DFT results

At the WC level, RhY2Zn (P4/mmm) shows a K_0 of 89 GPa. At the MACE-MPA-0+D3(BJ) (machine-learned potential) level, Se8Sn3Ti (P-3m1) shows a K_0 of 24 GPa. According to PET-OMAD-S (machine-learned potential), AlN4Sc2Y (P2/m) has a K_0 of 192 GPa. At the PET-MAD-S 1.6 (machine-learned potential) level, Hf3Ti2NbN6 (Amm2) shows a K_0 of 232 GPa. At the PET-OMAD-S (machine-learned potential) level, CaCd4P4Sr (C2/m) shows a K_0 of 56 GPa. According to MACE-MPA-0 (machine-learned potential), Cl6SiZn (R-3) has a K_0 of 24 GPa. According to GGA-PBE, fcc Ir (Fm-3m) has a K_0 of 348 GPa. When Ir (Fm-3m) is measured, the bulk modulus is 339 GPa (fcc, high-pressure powder XRD). According to GFN1-xTB (tight binding), AsGa4P2Sb (I-4) has a K_0 of 63 GPa. According to PET-OMAD-S (machine-learned potential), ZnGeN2 (zinc germanium nitride) (P-6m2) has a K_0 of 170 GPa. According to GGA-PBE, FNiPSn (P4/mmm) has a K_0 of 63 GPa. According to r2SCAN+D3(BJ), Cu2S (Cmcm) has a K_0 of 62 GPa. At the SevenNet-l3i5 (machine-learned potential) level, Ni2OSe (R-3m) shows a K_0 of 157 GPa. According to GGA-PBEsol, ordered Cd0.5Zn0.5Se (P3m1) has a K_0 of 57 GPa. According to MACE-MPA-0 (machine-learned potential), Co4Li2ScTa (R-3m) has a K_0 of 133 GPa. At the MACE-MPA-0+D3(BJ) (machine-learned potential) level, HgS6Zn5 (P3m1) shows a K_0 of 74 GPa. According to MACE-MPA-0 (machine-learned potential), GeN2Zr (P4/mmm) has a K_0 of 151 GPa.